Formula	Space group	System	Theory	Remark	Result	experiment
scandium aluminum carbide Sc6Al2C	Fm-3m, #225	-	r2SCAN meta-GGA	-	elastic shear modulus 57 GPa; elastic modulus 138 GPa	-
barium zinc oxide BaZn2O3	Cmc21, #36	-	vdW-DF3-opt2	-	calculated E_gap 1.87 eV	-
TmCoO3	Pnma	(100) surface, no spin	r²SCAN+rVV10	-	specific surface energy 2.24 J m⁻²	-
Ti4GaC3	P63/mmc	-	r2SCAN meta-GGA	-	elastic shear modulus 149 GPa; elastic modulus 353 GPa	-
intermetallic Hf4CoGa	F-43m, #216	-	r2SCAN meta-GGA	-	bulk elastic modulus 125 GPa	-
Bi3FeMo2O12 (bismuth iron molybdate)	C2/c, #15	-	r²SCAN+U	without scattering by spins	κL along a at 300 K (BTE, r2SCAN+U) 1.57 W/mK; b-axis lattice thermal conductivity κl at T = 300 K from Boltzmann transport theory at the r²SCAN+U level 1.12 W/mK; c-axis lattice thermal conductivity at 300 K from the Boltzmann transport equation with r2SCAN+U 1.92 W/mK; lattice thermal conductivity along the most conductive direction at 300 K (BTE, r2SCAN+U) 1.94 W/mK; orientation-averaged κph at 300 K with all elements monoisotopic (Boltzmann transport, r2SCAN with a Hubbard U correction) 1.51 W/mK	-
magnesium cobalt niobium oxide Mg2CoNb2O8	C2/c, #15	-	Boltzmann equation in the hybrid HSE06	-	coherence (tunnelling) conductivity normalised to total κL at 300 K (HSE06 + BTE) 14.02 %; average phonon broadening relative to mode frequency at 300 K from the BTE with the HSE06 hybrid functional 2.02 %	-
barium thorium zirconium oxide Ba2ThZrO6	C2/m, #12	-	HSE06 hybrid DFT	-	calculated smallest direct gap 5.68 eV	-
calcium iridium oxide Ca2IrO3	Immm, #71	-	Meep, on r²SCAN	-	dense-line contrast of the mask 99.9 %; mask-induced best-focus difference between two pitches 15.9 nm	-
iron titanium oxide Fe2Ti2O7	C2/m, #12	-	r²SCAN+U	-	site magnetic moment (max.) 3.94 μB; magnetization 0.00 T; ferromagnetic stabilization energy relative to the lowest competing magnetic order -49 meV per magnetic atom	-
yttrium iridium sulfide Y6IrS5	C2/m, #12	-	r2SCAN meta-GGA	-	V/N 22.0 Å³/atom	-
copper zinc indium sulfide Cu2ZnIn2S5	C2221, #20	(011) surface plane	r2SCAN meta-GGA	-	IP 5.26 eV	-
intermetallic Ti5Bi4	I4/m, #87	-	r2SCAN meta-GGA	-	formation energy from the elements -0.26 eV atom⁻¹	-
iron cobalt boride FeCoB2	P21/m, #11	double counting: fixed, bands: r2scan, kelvin: 600	r²SCAN+DMFT at 600 K with a fixed double counting	-	change in resistivity ρ on lowering the assumed scattering rate from Γ to Γ/10 49 %	-
intermetallic La3Zn3Ga2	Cmcm, #63	-	r2SCAN meta-GGA	-	elastic shear modulus 31 GPa; elastic modulus 78 GPa	-
barium zinc phosphide Ba2ZnP2	Ibam, #72	-	r²SCAN+rVV10	-	volumetric mass density 4.73 g cm⁻³; formation energy with respect to competing phases -46 meV per atom; cohesive energy per atom 3.76 eV atom⁻¹	-
hexagonal niobium diboride	-	-	linear response in PBEsol	-	electron-phonon mass enhancement parameter λ 0.69	electron–phonon coupling constant 0.36 (polycrystal, by McMillan's formula, McMillan formula from calorimetric Tc and Debye temperature)
Mg2V2O7 (magnesium pyrovanadate)	P-1, #2	-	r2SCAN meta-GGA	-	r²SCAN fraction of the positive part of CTE(300 K) compensated by modes with γi < 0 2 %; r2SCAN linear thermal expansion coefficient (LTEC) along the direction of maximum expansion at 300 K 30.7 10⁻⁶/K; r²SCAN coefficient of thermal expansion along the direction of lowest expansion at 300 K -3.0 10⁻⁶/K; thermal expansion coefficient along the axis of lowest expansion at 300 K calculated with r2SCAN -3.0 10⁻⁶/K	-
calcium copper oxide CaCu6O8	Fm-3m, #225	temperature: 300, mass of: Ca, mass: 157.2	Boltzmann equation in r²SCAN+U, with Ca's mass set to 157.2	without scattering by electrons or spins; metallic, and in good metals electrons carry most of the heat; the lattice part leaves out scattering by electrons, so may be too high	r2SCAN+U Boltzmann-transport lattice thermal conductivity κ_lat at 300 K, averaged over x, y and z, with the mass of one element artificially changed 18.46 W/mK; κL along the highest-κL direction with one element's mass modified (BTE, r²SCAN+U, 300 K) 18.46 W/mK; smallest principal value of the lattice thermal conductivity tensor at 300 K from the Boltzmann transport equation with r²SCAN+U and a modified mass for one element 18.46 W/mK; κL,max/κL,min at 300 K with the mass of one element modified (r²SCAN+U, BTE) 1.00; mean lattice thermal conductivity κl at 300 K with all elements monoisotopic and one assigned a different mass (Boltzmann transport, r2SCAN with a Hubbard U) 19.09 W/mK; a-axis lattice thermal conductivity at 300 K (BTE, r2SCAN+U, atomic mass of one element modified) 18.46 W/mK	-
hafnium niobium oxide HfNbO4	I41md, #109	-	r2SCAN meta-GGA	-	elastic shear modulus 86 GPa; elastic modulus 229 GPa	-
Cs2CdSnSe4	I-42m	-	HSE06 hybrid DFT	-	calculated E_gap 2.68 eV	-
Ge2Sb2Se5	P-3m1, #164	(0001) surface plane	r²SCAN+D4	-	IP 5.27 eV	-
barium niobium oxide Ba4Nb2O9	P-3c1, #165	-	r2SCAN meta-GGA	-	ion-clamped dielectric constant (r²SCAN) 3.96	-
chalcopyrite silver thioaluminate	I-42d, #122	-	r²SCANh	-	formation energy from the elements -0.95 eV atom⁻¹	-
AgGe4Te5	I4/mmm, #139	-	r²SCAN+rVV10	-	V/N 25.6 Å³/atom	-
thiogallate-type cadmium aluminum sulfide	-	-	a photodiode's simulation (drift-diffusion, with HSE06's gap and AMSET on r²SCAN's bands)	-	photodiode f_3dB 13.16 GHz; efficiency-bandwidth product 13.16 GHz; photocurrent density at saturation 982.0 A/cm²; quantum efficiency at a wavelength of 213 nm 100 %	-
intermetallic LaMg2Bi2	P-3m1, #164	(10-12) surface plane	r2SCAN meta-GGA	-	specific surface energy 0.43 J m⁻²	-
rhodium tin boride Rh6Sn4B	P63/mmc, #194	(10-11) surface plane	r2SCAN meta-GGA	-	specific surface energy 1.46 J m⁻²	-
Bi2Te4O11	C2/c, #15	-	r²SCANh	-	εs 31.3	-
Sc2TeSe2	Fddd, #70	-	r²SCAN+rVV10	-	pressure dependence of the mean index of refraction d⟨n⟩/dP 35.32 10⁻³ per GPa; maximum stress-optic coefficient 25.5 per TPa; maximum acousto-optical figure of merit n⁶p²/(ρv³) for longitudinal sound waves 108.64 10⁻¹⁵ s³/kg; largest Brillouin scattering figure of merit n⁷p²/ρv 3539.1 10⁻⁹ m² s/kg	-
YPS	Pnma	-	HSE06 hybrid DFT	-	calculated smallest direct gap 0.92 eV; calculated SOC-corrected band gap 0.90 eV	-
sodium zinc sulfide Na2ZnS2	Ibam, #72	-	r2SCAN meta-GGA	-	magnetic moment per atom 0.00 Bohr magnetons per atom	-